Calculated properties

HSE06 hybrid DFT gives LaFe2Si in C2/m, #12 (remark: doubtful) an average volume per atom of 19.9 A^3/atom.
MEAM (force field) gives Pd in R-3m, #166 an average volume per atom of 14.7 A^3/atom. Measurements on Pd (Fm-3m) find a volume of 14.75 Å³/atom (diffraction).
DFT-LDA predicts that PbGeSn2S3Se in Pm has an average volume per atom of 23.4 A^3/atom.
MACE-MPA-0 (machine-learned potential) predicts that MoTa2W3 in P2/m, #10 has an average volume per atom of 16.7 A^3/atom.
WC predicts that Mg2GeO4 in Fd-3m (at 3 GPa) has an average volume per atom of 10.0 A^3/atom. In experiments on Mg2GeO4 (Fd-3m) at ambient pressure, the volume is 10.01 Å³/atom (diffraction).
r2SCAN meta-GGA predicts that Ti2NbN3 in I4/mmm, #139 has an average volume per atom of 10.0 A^3/atom.
DFT-LDA gives CaPbSe2 in P4/mmm, #123 an average volume per atom of 26.1 A^3/atom.
r2SCAN meta-GGA gives SiC in Pnnm (at 9 GPa) an average volume per atom of 10.4 A^3/atom. Measurements on SiC (R3m) at ambient pressure find a volume of 10.33 Å³/atom (diffraction).
Hartree-Fock predicts that Ba2AlTaO6 in Fm-3m, #225 has an average volume per atom of 12.8 A^3/atom.
r2SCAN meta-GGA predicts that RbNa2As in Fm-3m has an average volume per atom of 26.2 A^3/atom.
r2SCANh predicts that B2Al4P5As in P3m1, #156 ((0001) in-plane biaxial strain of +0.75%) has an average volume per atom of 18.1 A^3/atom.
PET-OMAD-S (machine-learned potential) predicts that Ca4Zn2SbAsBi2 in Cm has an average volume per atom of 26.6 A^3/atom.